Calculated properties

alpha-quartz SiO2, hafnium-arsenic pair (HfSi–AsSi) | r2SCAN meta-GGA (remark: As_Si–Hf_Si(-1) has rearranged away from the named sites; the host may rearrange around As_Si–Hf_Si(-1)) | (1-/1+) transition level above the valence band 3.00 eV
triclinic ordered Hf0.875Ti0.125O2 (space group #1), aluminum incorporated on the hafnium sublattice (AlHf), position 1a, x/a = 0.01, y/b = 0.52, z/c = 0.06 | r2SCAN with HSE06 band edges (remark: further charges may be stable) | (1-/1+) transition level above the valence band 0.99 eV | (1-/1+) transition level below the conduction band 3.76 eV
monoclinic CrYF6 (space group #12) | r2SCAN+U+rVV10 | single-layer electron affinity 3.93 eV | monolayer total magnetic moment 3 μB per formula unit | monolayer thickness excluding van der Waals radii 2.54 Å | stacking period per layer in the parent crystal 3.89 Å | shortest distance between atoms in adjacent layers 2.68 Å
monoclinic Sc3Se2S2 (001) (space group #12), Se termination above Sc | r2SCAN meta-GGA | average surface stress (fxx + fyy)/2 (positive in tension) 0.3 N/m
orthorhombic CdLiCsP2O7 (210) (space group #26), half a plane of O termination above half a plane of Cs2Li4O4, half a plane of O and O, from the bulk band edges | r2SCAN meta-GGA | VBM depth below vacuum 6.90 eV
quartz-type BAsO4, arsenic self-interstitial (As_i) | HSE06 hybrid DFT (remark: further charges may be stable) | (1+/3+) transition level above the valence band 2.66 eV | (1+/3+) transition level below the conduction band 3.90 eV | (1-/1+) transition level above the valence band 3.43 eV | (1-/1+) transition level below the conduction band 3.14 eV
orthorhombic CuKS (space group #62), manganese incorporated on the copper sublattice (MnCu), under the most favorable growth conditions for the defect | r2SCAN+rVV10 with HSE06 band edges | formation energy (EF = Eg/2) 1.86 eV
triclinic Al11O15N (space group #1), nitrogen antisite on the oxygen site (NO), position 1a, x/a = 0.78, y/b = 0.74, z/c = 0.99 | r2SCAN with HSE06 band edges | emission bandwidth at 300 K for electron capture by a center of charge 0 0.79 eV
skutterudite Co2Ge3S3, chlorine incorporated on the sulfur sublattice (ClS), 18f site at (0.05, 0.45, 0.1), most favorable growth conditions for the defect | r2SCAN with HSE06 band edges (remark: further charges may be stable) | formation energy (EF = Eg/2) 1.39 eV
delafossite PdCoO2 (0001), O termination above Co | r2SCAN+U | work function Φ 8.40 eV; vs measured: work function = 7.8 eV (single crystal, (0001) face, scanning tunnelling microscopy)
FeB2 (space group Pnma), (110) surface, ending in B over FeB, from the bulk band edges | HSE06 hybrid DFT | VBM depth below vacuum 5.09 eV
trigonal ordered CdTe0.5Se0.5 (11-20) (space group #156), Cd2TeSe termination above Cd2TeSe, from the bulk band edges | HSE06 hybrid DFT | EA 4.62 eV